Compound, Space group, Case, Theory, Remark, Result, observed
RbAlBiH, "R3m, rhombohedral", -, HSE12s, doubtful, direction-averaged hole mass m_h (harmonic mean) 0.158 m0, -
InSbTe₂, "C2/m, monoclinic", -, PET-MAD-S 1.6 (machine-learned potential), -, lowest optical-branch frequency at the BZ center (negative for an imaginary mode) -27.72 1/cm, -
ScHfFeGe₂, "C2/m, monoclinic", -, r²SCAN+rVV10, -, volume per atom 16.4 Å³/atom, -
C₁₄H₂₀CuF₁₂N₂O₂, "P2/c, monoclinic", -, HSE06+D3, -, theoretical band gap E_g 3.77 eV, -
MgFePdPt, "Pmma, orthorhombic", "Pmma-ordered, unlike-pair fraction 75%", DFT (PBEsol), -, volume per atom 14.4 Å³/atom, -
CO₂, "P4₂/mnm, tetragonal", at p = 4 GPa, DFT-LDA, -, electron band mass 0.86 m0, -
Y₄SiSe₃, "I4/mmm, tetragonal", -, r²SCAN+SOC, -, theoretical band gap E_g 0.00 eV, -
β-CrPO₄, "Cmcm, orthorhombic", "spin-polarized, FM", DFT (PBEsol), -, volume per atom 10.2 Å³/atom, CrPO4 (Imma): volume 11.74 Å³/atom (diffraction)
ordered In₀.₂₅Al₀.₇₅As₀.₁₂₅P₀.₁₂₅Sb₀.₇₅, "Cm, monoclinic", (001)-plane biaxial strain: -1.5%, HSE06 hybrid DFT, -, lattice parameter a 14.74 angstrom; b 8.497 angstrom; lattice constant c 8.674 angstrom; ρ 4.553 g/cm^3; mean nearest-neighbour distance 2.554 angstrom; shortest Al–neighbor distance in the first coordination shell 2.429 angstrom, -
Lu₂NBi, "P4/nmm, tetragonal", -, HSE06 hybrid DFT, "doubtful: the k-points may have missed a band edge, or a crossing of bands", theoretical band gap E_g 0.17 eV, -
Tl2MgFCl3, Immm, -, vdW-DF2, -, ΔE_f -2.21 eV atom⁻¹, -
Ag7Ge, Fm-3m, "+1% biaxial strain in the (001) plane, other dimensions held", HSE06 hybrid DFT, -, theoretical band gap E_g 0.00 eV, -
ScGe2BiTe5, P3m1, -1% biaxial strain in the (0001) plane, r²SCAN+rVV10, -, lattice parameter a 4.188 angstrom; lattice constant c 17.36 angstrom; ρ 6.531 g/cm^3; mean nearest-neighbour distance 2.931 angstrom; shortest Bi–neighbor distance in the first coordination shell 3.003 angstrom; maximum first-shell Bi–neighbour separation r_max 3.321 angstrom, -
Mg₂CoCuO₆, "R3, rhombohedral", -, r2SCAN meta-GGA, -, ρ 4.671 g/cm^3; mean nearest-neighbour distance 1.893 angstrom; lattice parameter a 4.984 angstrom; lattice constant c 13.24 angstrom; avg. NN distance at the Co site (6 neighbors) 1.862 angstrom, -
MnCu₇, "I4/mmm, tetragonal", lattice fixed to that of MnPt₇, DFT (PBEsol), -, mean nearest-neighbour distance 2.752 angstrom; avg. NN distance at the Cu site (12 neighbors) 2.757 angstrom, -
Hf₂Zr₃N₄, "P3̄m1, trigonal", -, rVV10, doubtful: it includes the strain energy of another functional's geometry, ΔE_f -1.61 eV atom⁻¹, -